Formula, Space group, System, Functional, Remark, Theoretical band gap [eV], lab value
PuI3, -, sheet, PBEsol+SOC, doubtful, 0.00, -
BeCd3Te4, I-42m, +3.38% shear strain between [100] and [001], LC-ωPBE, -, 6.29, -
C3H7NO2S, P212121, -, HSE12s, -, 6.25, "optical gap = 4.68 eV (powder, UV transmission in KBr pellet)"
CaPdO3, P63/mmc, at 12 GPa, r²SCAN-L, -, 1.21, -
BeZnHgSe3, Cm, -, GLLB-SC, -, 1.70, -
Cr3GaC2, P63/mmc, -0.5% uniaxial strain along [11-20], HSE06, -, 0.00, -
Au3NO3Se, R3c, -, HSE06, -, 1.28, -
In3Al3P4As2, P3m1, +1% biaxial strain in the (0001) plane, HSE06, -, 1.76, -
C24H16F4I2N2, P-1, "+2.4% uniaxial strain along [010], other dimensions held", rVV10, -, 3.08, -
CdGd3O, R-3m, -1% uniaxial strain along [0001], HISS, -, 0.00, -
C15H10Te2, P-1, -, r²SCAN, -, 0.50, -
Ca2Co3Cd, R-3m, -, HSEsol, -, 0.00, -
Y2FeAu, P4/mmm, +1.5% biaxial strain in the (001) plane, PBEsol, -, 0.00, -
C18H10Cl2N2O4, P2_1/c, at 3 GPa, HSE06+D3(BJ), -, 0.00, -
VMn2Ge, P4/mmm, -1.2% biaxial strain in the (100) plane, OFR2, -, 0.00, -
ordered Ba0.5Sr0.5CuSF, P4mm, -, DD-r²SCANH, -, 3.22, -